In the lab, Ga0.2In0.8N (alloy, P63mc) shows a band gap of 0.98 eV (film, 10 K, photoluminescence).
Task: estimate the TM result for GaIn₄N₅ (I-4m2) (on the lattice of ScIn4N5).
Answer: calculated Eg 0.0 eV

Q: What does r2SCAN meta-GGA give for W₂InGaO₈ (Imm2) (remark: doubtful: a missing or small moment may come from starting with too little spin, or none)?
A: The density of electronic states g(E) within roughly 0.4 eV on either side of the Fermi level is 0.443 states/eV per atom.

Q: What does r2SCAN meta-GGA give for Ca2ZnNi2 (Immm) (-0.8% biaxial strain in the (100) plane)?
A: The cell parameter a is 4.157 Å, the unit cell dimension b is 5.199 Å, the c-axis length is 8.674 Å, the ρ is 4.657 g/cm3, the average nearest-neighbor distance is 2.658 Å and the shortest Zn–neighbor distance in the first coordination shell is 2.467 Å.

Q: What does GGA-PBEsol give for tetragonal SrHfO₃ (+3% biaxial strain in the (100) plane)?
A: The mean atomic volume is 14 Å^3/atom.

Q: What does HSE06 hybrid DFT give for PdAg8 (I4/mmm)?
A: The density of electronic states g(E) within roughly 0.2 eV on either side of the Fermi level is 0.219 states/eV per atom.

Q: What does GGA-PBEsol give for In₃Ga₂P₄Sb (R3m) (+1.6% biaxial strain in the (0001) plane)?
A: The mean atomic volume is 25 Å^3/atom.

Task: estimate the GGA-PBEsol result for TaTi2C3 (P4/nmm).
Answer: density of electronic states g(E) within roughly 0.4 eV on either side of the Fermi level 0.247 states/eV per atom

Task: estimate the SCAN+rVV10 result for Li₄PbSb₂ (R-3m) (remark: doubtful: the cell isn't fully relaxed).
Answer: E_form -0.5 eV per atom

Q: What does SevenNet-0 (machine-learned potential) give for AgZn₂GaO₄ (I-42m)?
A: The wavenumber of the lowest-lying optical phonon at the Brillouin zone centre (negative if imaginary) is 66.57 cm-1.

Q: What does rev-vdW-DF2 give for LaPtTe (P-6m2)?
A: The Debye temperature (elastic) is 210.8 K.

Q: What does optB88-vdW give for AlAsSiSe (P3m1)?
A: The single-crystal elastic constant C13 is 13.19 GPa, the single-crystal elastic constant C33 is 30.68 GPa, the single-crystal elastic constant C44 is 8.85 GPa and the Voigt-Reuss-Hill Poisson ratio ν_VRH is 0.248.

Task: estimate the PET-OMat-S (machine-learned potential) result for PbZn3SSe3 (Cm).
Answer: mean atomic volume 26 Å^3/atom